Computed values

rhombohedral Dy2Zn17 in R-3m was studied in r²SCAN, where its ΔHf equals -0.29 eV/atom.
Within r2SCAN+U, tetragonal Mg4VO5 in I4/m is found to have a bulk modulus K of 171 GPa.
Within r²SCAN, orthorhombic LiNd2O3 in Pmmn is found to have a density ρ of 6.52 g cm⁻³, a signed distance to the hull of all other phases (positive above) of 135 meV per atom and a total DOS at the Fermi energy of 0.25 per eV per atom.
monoclinic TbBiV2W2O12 in Pc was studied in r2SCAN+U (remark: 4f moments left out), where its magnetic moment equals 0.22 μB/atom.
K2LiVO4 in P21/c was studied in r²SCAN, where its density ρ equals 2.60 g cm⁻³, its signed distance to the hull of all other phases (positive above) equals 17 meV per atom and its cohesive energy per atom equals 4.85 eV/atom.
The (11-20) surface of Cu(CO)(BF4) in R3m was studied in r2SCAN+U+rVV10, where its surface formation energy equals 0.19 J/m2.
Within HSE, monoclinic InGa4N5 in P2_1 is found to have a theoretical min. direct gap of 2.55 eV, a density ρ of 6.37 g cm⁻³ and a signed distance to the hull of all other phases (positive above) of 30 meV per atom. In the lab, InGa4N5 (alloy, P63mc) shows a band gap of 2.58 eV (film, 51 nm, band-edge photoluminescence peak).
tetragonal Cs3RbPb2Si2 in I-4c2 was studied in HSE, where its mean atomic volume equals 43.4 Å³/atom.
NaCl-type VH(311) surface was studied in r²SCAN, where its surface formation energy equals 1.78 J/m2.
Within GGA-PBEsol, tetragonal NbZn2Ga in P4/mmm is found to have an electrical resistivity due to phonon scattering at 300 K along the least resistive direction of 6.65 μΩ·cm, a resistivity anisotropy ρ_max/ρ_min of 1.11, a ρph(77 K) from Ziman's resistivity formula of 0.87 μΩ·cm, a phonon-limited temperature coefficient of resistivity α (300 K) of 0.373 % per K, a τ_Drude(300 K) of 28.4 fs and an unscreened plasma energy ħω_p calculated with the PBEsol functional of 5.01 eV.
tetragonal Ta2W3Si10 in I4/mmm was studied in r²SCAN, where its G-modulus equals 187 GPa and its Young's modulus of elasticity equals 436 GPa.
Pt2PI in P-4m2 was studied in r²SCAN, where its G-modulus equals 15 GPa and its Young's modulus of elasticity equals 43 GPa.
Within r2SCAN+U, monoclinic Mn3NbO8 in P2 is found to have a ΔHf of -2.18 eV/atom.
Within r²SCAN, orthorhombic Ba3Al2TiO4(BO3)2F2 in Amm2 is found to have a ΔHf of -3.26 eV/atom.
trigonal Al5BO5(10-11) surface in P3 was studied in r²SCAN (remark: may be polar), where its surface formation energy equals 1.59 J/m2.
Within Boltzmann equation in PET-MAD, on a structure that the potential relaxed and DFT didn't, rhombohedral MgHf5TiTaCo7Sb8 in R3m (temperature: 300) is found to have an isotropic average of the lattice thermal conductivity κl at 300 K from MLP-based BTE calculations of 5.23 W/m·K, a largest principal value of the lattice thermal conductivity tensor at 300 K (machine learning interatomic potential, phonon BTE) of 6.90 W/m·K, a LTC in the most thermally resistive direction at 300 K from the phonon Boltzmann equation with MLIP force constants of 1.91 W/m·K, a highest-to-lowest directional ratio of lattice thermal conductivity κl at 300 K obtained by solving the BTE with a machine learning potential (MLP) of 3.61, a κL,avg (300 K, isotopically pure, BTE, MLIP) of 5.27 W/m·K and an average phonon broadening relative to mode frequency at 300 K from the BTE with a machine-learning force field of 0.80 %.
Within r²SCAN, tetragonal SrLa2Si6ON10 in P4bm is found to have a mean atomic volume of 12.6 Å³/atom.
orthorhombic Ba3Mn7O10 in Pmmn was studied in harmonic phonons (r2SCAN+U, with PBEsol+U's Born charges), where its wavenumber of the softest cell-doubling mode from r²SCAN+U (negative when imaginary) equals -49 1/cm, its highest zone-centre mode frequency from r²SCAN+U, neglecting LO–TO splitting equals 569 1/cm, its largest imaginary phonon frequency (r2SCAN+U, reported as negative, 0 if none) equals -49 1/cm, its softest zone-centre optic mode frequency (r²SCAN+U, negative when imaginary) equals -49 1/cm and its phonon ω_max (r2SCAN+U) equals 570 1/cm.
MgGe in Cmcm was studied in r²SCAN, where its magnetic moment equals 0.00 μB/atom.
Hf3C2O in P-3m1 was studied in r²SCAN, where its bulk modulus K equals 223 GPa.
Within r2SCAN+rVV10, monoclinic In3AsS3 in Cm is found to have a mean atomic volume of 27.3 Å³/atom.
Within GGA-PBEsol, tetragonal BeSiN2 in P-4m2 (carriers: holes, per-atom: 0.1) is found to have a superconducting transition temperature at a doping of 0.1 holes per atom of 22.4 K, a superconducting transition temperature from anisotropic theory with 0.1 holes per atom of 24.9 K, an EPC constant λ for p-type doping of 0.1 holes/atom of 0.74 and an Allen–Dynes logarithmic average frequency (0.1 holes/atom) of 50.7 meV.
Within r²SCAN, Nb2AlC MAX phase in P63/mmc is found to have a G-modulus of 120 GPa and a Young's modulus of elasticity of 296 GPa. When it is measured, the shear modulus is 117 GPa (polycrystal, ultrasonic speeds of sound) and the Young's modulus is 286 GPa (polycrystal, ultrasonic speeds of sound).
orthorhombic Li6BeO4 in Pmmn was studied in HSE, where its theoretical min. direct gap equals 7.04 eV.
rhombohedral PbNb2O6 in R3m was studied in r²SCAN, where its density ρ equals 6.55 g cm⁻³, its signed distance to the hull of all other phases (positive above) equals 7 meV per atom and its cohesive energy per atom equals 6.24 eV/atom. Experiment gives PbNb2O6 (R3m) a density of 6.48 g/cm³ (changbaiite).
Within rev-vdW-DF2, tetragonal Mg2Ir in I4/mmm is found to have a ΔHf of -0.30 eV/atom.
orthorhombic WOs2Ir in Cmcm was studied in r²SCAN, where its TD-DFT reflectivity R at λ = 58.4 nm equals 41.8 %, its TD-DFT reflectivity R at λ = 30.4 nm equals 0.97 %, its TDDFT absorption depth at 58.4 nm equals 3.7 nm and its TDDFT absorption depth at 30.4 nm equals 16.8 nm.
PoTe3O12 in R-3 was studied in r²SCAN, where its G-modulus equals 99 GPa and its Young's modulus of elasticity equals 222 GPa.
Within HSE06+D3, hexagonal RnF2 in P6_3/mmc is found to have a highest Γ-point phonon frequency without LO–TO splitting (HSE06) of 532 1/cm, a HSE06 IR intensity ratio I_max/ΣI of 88 %, a HSE06 integrated intensity of the strongest infrared band of 546 km/mol per formula unit, a HSE06 total integrated infrared absorption intensity per unit volume of 7.89 km/mol per Å³ and a position of the strongest IR peak (HSE06) of 450 1/cm.
orthorhombic ScC in Pmmn was studied in r²SCAN, where its ω_log (r2SCAN) equals 35.2 meV, its intrinsic London penetration depth calculated with r²SCAN equals 93 nm, its clean-limit coherence length (r2SCAN) equals 60 nm, its relative spread of the superconducting gap Δk across the Fermi surface in r2SCAN equals 71 % and its electron–phonon coupling constant times mean square phonon energy in r2SCAN equals 1062 meV².
Within r²SCAN, orthorhombic Al2CTe in Pna2_1 is found to have a dh of 0.2 pC/N, a minimum principal strain per unit electric field along the polar axis of -1.0 pC/N, a max. piezoelectric shear coefficient d_shear of 2.2 pC/N and a maximum thickness-shear mode (TSM) coupling k² of 0.0 %.
Within r2SCAN+rVV10, GaGe2SbTe6 in R3 (temperature: 300) is found to have a lattice contribution to the thermal conductivity at 300 K, maximized over direction (Boltzmann equation, r2SCAN functional) of 1.51 W/m·K, an isotopically pure average lattice thermal conductivity at 300 K (r2SCAN, BTE) of 1.23 W/m·K, a four-phonon contribution to the total scattering rate of heat-carrying phonons at 300 K (BTE, r2SCAN) of 5.0 %, a cutoff MFP giving half of the total lattice thermal conductivity at 300 K by the BTE with the r2SCAN meta-GGA of 37.5 nm, a lattice thermal conductivity along the a axis at 300 K from the Boltzmann transport equation with r2SCAN of 1.51 W/m·K and a lattice thermal cond. κ_latt ∥ b (T = 300 K, r2SCAN, Boltzmann eq.) of 1.51 W/m·K.